| Compound | Symmetry | System | Functional | Atomic volume [Å³ per atom] | observed |
|---|---|---|---|---|---|
| ZrNbF₆ | Fm3̄m | -3% biaxial strain in the (001) plane | PET-OMat-S (machine-learned potential) | 18.2 | - |
| NiAl₅ | C2/m | +3% biaxial strain in the (001) plane | PET-OMat-S (machine-learned potential) | 15.2 | - |
| Te | Pm3̄m | -0.75% biaxial strain in the (110) plane | MACE-MPA-0 (machine-learned potential) | 32.4 | unstrained Te (P3221): volume 33.77 Å³/atom (diffraction) |
| BaSrHf₂O₆ | Fm3̄m | -1.5% biaxial strain in the (001) plane | PBEsol | 13.8 | - |
| CoPtNi₂Al₄ | I4/mmm | -0.5% biaxial strain in the (001) plane | SevenNet-l3i5 (machine-learned potential) | 12.7 | - |
| Ni₂Ti₂N₃F₃ | R3 | +2% biaxial strain in the (0001) plane | PBE | 11.7 | - |
| Mg2Mo2FeO8 | Cmce | - | PBE+U | 12.3 | - |
| ordered In₀.₅Al₀.₅Bi | P3m1 | - | PBEsol | 34.7 | - |